First-principles data

With PBEsol, we obtain for Cu4NbLi (F-43m, cubic) a DOS near E_F (about ±0.2 eV) of 0.672 states/eV per atom, a Voigt–Reuss–Hill shear modulus of 62.17 GPa, a modulus of elasticity (Hill average) of 162.5 GPa, a c11 of 201.9 GPa, a c12 of 109.9 GPa and a c44 of 76.06 GPa.
With vdW-DF-C09, we obtain for AlGaN2 (Pmmn, orthorhombic) ((100) plane strained biaxially by -3%) a strain energy of 31.77 meV atom⁻¹ and a ⟨σ_∥⟩ (tension positive) of -19.57 GPa.
Calculations on RhIr2Ta3Zr6 (Cmmm, orthorhombic) ((100) plane strained biaxially by +0.75%) with PBEsol yield a DOS near E_F (about ±0.4 eV) of 0.898 states/eV per atom, a strain energy of 1.549 meV atom⁻¹ and a ⟨σ_∥⟩ (tension positive) of 1.745 GPa.
With rVV10, we obtain for ZrTi3Se8 (R-3m) a B_0 of 34 GPa.
Calculations on IrRbS2 (R-3m, rhombohedral) with PET-MAD-S 1.6+D3(BJ) (machine-learned potential) yield an enthalpy of formation of -0.91 eV per atom.
Measurements on AgTlTe (Pnma) find a = 8.775, b = 4.867, c = 7.763 Å (diffraction, on the paper's own axes). Calculations on AgTlTe (Pnma) with r²SCAN yield a unit-cell parameter a of 8.793 angstrom, a unit-cell parameter b of 4.912 angstrom, a lattice parameter c of 7.922 angstrom, a ρ_calc of 8.539 g/cm3 and a ⟨d_NN⟩ of 2.999 angstrom.
Calculations on Rh4Cr (I4/mmm, tetragonal) with HSE06 yield a V/N of 13.1 Å³ per atom.
Calculations on Ti2Ru (I4/mmm, tetragonal) with PET-OMAD-S (machine-learned potential) yield an enthalpy of formation of -0.51 eV per atom.
With r²SCAN, we obtain for PtGeSi (P-62m) (remark: doubtful: it relaxed to a cell whose proportions differ from the given one's by over 8%) a V/N of 17.1 Å³ per atom.
Calculations on AuK3CsCl3 (Pm-3m, cubic) ((111) plane strained biaxially by -1.5%) with r²SCAN yield a V/N of 35.9 Å³ per atom.
With HISS+SOC, we obtain for SnAg2Au2Ba2Ge3 (C2, monoclinic) (remark: doubtful: the cell and its end members may not have kept one structure) an alloy formation enthalpy from the I-4m2 parent compounds BaAuAgGe2 and BaAuAgSn2 of -2.890 meV atom⁻¹.
With HISS, we obtain for PbCdAu2S2Se2 (Fmm2, orthorhombic) a V/N of 26.1 Å³ per atom.
Calculations on Zn2CdMgS4 (Cm, monoclinic) ((001) plane strained biaxially by +1.6%) with PBEsol (remark: without LO-TO splitting) yield a highest phonon wavenumber at q = 0 (without LO–TO splitting) of 341 cm⁻¹.
Calculations on cadmium diarsenide (I4_122, tetragonal) ((110) plane strained biaxially by -1.5%) with r²SCAN (remark: without LO-TO splitting) yield a highest phonon wavenumber at q = 0 (without LO–TO splitting) of 259 cm⁻¹.
Calculations on wolframite-type gallium orthotantalate ((001) plane strained biaxially by -2.4%) with HSE06 yield a V/N of 10.3 Å³ per atom.
With PBEsol, we obtain for ZnCd3S4 (P-43m, cubic) (at p = 3 GPa) (remark: without LO-TO splitting) a highest phonon wavenumber at q = 0 (without LO–TO splitting) of 317 cm⁻¹.
With HSE06, we obtain for LiAg2AsTe2Se2 (C2, monoclinic) an enthalpy of formation of -0.30 eV per atom.
With PBEsol, we obtain for In2Ni2Te (P-6m2) (remark: without LO-TO splitting) a highest phonon wavenumber at q = 0 (without LO–TO splitting) of 290 cm⁻¹.
Calculations on SrLaAg2Sn2 (P-3m1) with MS-PBEl yield a V/N of 27.7 Å³ per atom.
Calculations on CoRhBaAs2 (I-4m2, tetragonal) with LDA yield a DOS near E_F (about ±0.2 eV) of 0.876 states/eV per atom.
With LDA, we obtain for VTiS3Se (P3m1) a total magnetic moment per atom of 0.00 Bohr magnetons per atom.
With r²SCAN+rVV10, we obtain for Fe2Ga2S5 (P-3m1) (+2.4% uniaxial strain along [11-20]) (remark: not the ground state) a V/N of 19.2 Å³ per atom.
With r²SCAN, we obtain for Ag8Cr (I4/mmm, tetragonal) a lowest zone-center optical phonon frequency (negative if imaginary) of 89.99 cm⁻¹.
With LDA, we obtain for MoZr4HfN6 (P3m1, trigonal) an enthalpy of formation of -1.85 eV per atom.